Calculations on a neutral Al interstitial in InGa5Al2N8 (P3m1) (48-atom cell) with HSE06 yield a computed widest gap near the Fermi level of 1.169 eV and a computed gap between filled and empty levels of 0.000 eV. Calculations on In$_3$ZnAsSe$_4$ (P1) with r2SCAN+D3(BJ)-ATM yield a computed widest gap near the Fermi level of 1.276 eV and a computed gap between filled and empty levels of 1.276 eV. With HSE06, we obtain for a Re substitutional on Bi (Re$_{\mathrm{Bi}}$) in bismuth oxyselenide (Bi$_2$O$_2$Se) (I4/mmm) (1 in 18) (remark: doubtful) a computed widest gap near the Fermi level of 0.421 eV. With HSE06, we obtain for a Cl substitutional on O (Cl$_{\mathrm{O}}$) in lanthanum vanadate (LaVO$_4$) (I4$_1$/a) (6.25% Cl) a computed widest gap near the Fermi level of 3.017 eV, a computed gap between filled and empty levels of 3.017 eV, a net spin moment of the cell of 1 μB and a largest spin moment on one atom of 0.770 μB. Experiment gives LaVO4 (P21/c) an optical gap of 3.4 eV (roughly, from a Tauc plot that assumes an indirect gap, at room temperature, by diffuse reflectance, on a polycrystal).